Simulation summary

Q: What does r²SCAN+U give for orthorhombic BaNiO2 [Cmcm]?
A: The theoretical density is 6.03 g/cc and the E_compound − E_competing phases is 22 meV/atom.

Q: What does DFT (r2SCAN) give for tetragonal BeCdSi2P4 [I-4]?
A: The net magnetization is 0.00 μB per atom.

Q: What does r²SCAN+rVV10 give for the (01-12) surface of delafossite copper indium oxide?
A: The surface formation energy is 0.97 J m-2.

Task: estimate the DFT (r2SCAN) result for MnNi3 [I4/mmm].
Answer: net magnetization 1.41 μB per atom
Experimentally, MnNi3 (Cu3Au type, Pm-3m) has a saturation moment per atom of 1.1 μB (0 K, ordered).

Q: What does diffusion Monte Carlo on cohesion (with LDA's fixed nodes, against r²SCAN) give for YZrF7 [P21]?
A: The ΔE_coh (DMC − DFT) is 0.12 eV atom⁻¹.

Q: What does DFT (r2SCAN) give for the (110) surface of B2 CoGa?
A: The surface formation energy is 1.60 J m-2.

Q: What does r²SCAN+rVV10 give for trigonal ordered CdTe0.8Se0.2 [P3m1]?
A: The heat of formation is -0.55 eV atom⁻¹.

Task: estimate the DFT (r2SCAN) result for the (010) surface of orthorhombic calcium iridate [Cmcm].
Answer: electron work function 1.21 eV

Task: estimate the DFT (r2SCAN) result for fcc cobalt (no spin).
Answer: theoretical density 9.85 g/cc, cohesive energy per atom 4.23 eV atom⁻¹ and electronic DOS g(EF) 1.856 per eV per atom
Experiment gives Co (Fm-3m) a cohesive energy of 98.7 kcal/mol (heat of sublimation at melting point). Experiment gives Co (fcc, Fm-3m) a density of 8.8 g/cm³ (298 K).

Q: What does DFT (r2SCAN) give for Bi2Mg4O9 [P-3c1]?
A: The theoretical density is 6.35 g/cc, the E_compound − E_competing phases is -8 meV/atom and the cohesive energy per atom is 4.50 eV atom⁻¹.

Task: estimate the r²SCAN+rVV10 result for orthorhombic Mg3SiO4F2 [Pnma].
Answer: net magnetization 0.00 μB per atom

Task: estimate the diffusion Monte Carlo on cohesion (with LDA's fixed nodes, against r²SCAN) result for trigonal BaSrSiO4 [P-3m1].
Answer: ΔE_coh (DMC − DFT) -0.06 eV atom⁻¹

Task: estimate the r²SCAN+U result for triclinic Li8Mn5O10 [P1].
Answer: theoretical density 3.66 g/cc and E_compound − E_competing phases 42 meV/atom

Task: estimate the DFT (r2SCAN) result for orthorhombic Ti4Cr2Ge5 [Ibam].
Answer: atomic volume 15.1 Å³/atom

Task: estimate the r²SCAN+U result for monoclinic CuMg9O10 [C2/m].
Answer: heat of formation -2.80 eV atom⁻¹

Q: What does DFT (r2SCAN) give for NaCl-type potassium hydride?
A: The theoretical density is 1.47 g/cc, the E_compound − E_competing phases is -90 meV/atom and the cohesive energy per atom is 1.88 eV atom⁻¹.
Experimentally, KH (Fm-3m) has a density of 1.43 g/cm³ (B1) and a cohesive energy of 1.89 eV per atom.

Q: What does DFT (r2SCAN) give for monoclinic Sr2FeN2 [C2/m]?
A: The compression modulus is 60 GPa.

Q: What does revTPSS give for orthorhombic AuGa [Pnma]?
A: The net magnetization is 0.00 μB per atom.

Q: What does DFT (PBEsol) give for Ti10Sn3Sb3 [P-62m]?
A: The calculated Eg is 0.00 eV.

Q: What does DFT (r2SCAN) give for orthorhombic Sc3Cu4Ge4 [Immm]?
A: The net magnetization is 0.00 μB per atom.

Q: What does DFT (r2SCAN) give for MgRhGe2 [Cmcm]?
A: The atomic volume is 16.5 Å³/atom.

Task: estimate the DFT (r2SCAN) result for the (11-20) surface of rhombohedral Mn2NiPtSb2 [R3m].
Answer: electron work function 4.55 eV

Task: estimate the DFT (r2SCAN) result for monoclinic AgAsO2 [P21].
Answer: atomic volume 14.8 Å³/atom

Task: estimate the r²SCAN+U result for orthorhombic lithium nickel phosphate [Pnma].
Answer: compression modulus 111 GPa
When it is measured, the bulk modulus is 94 GPa (powder, synchrotron XRD in a diamond anvil cell to 39.7 GPa).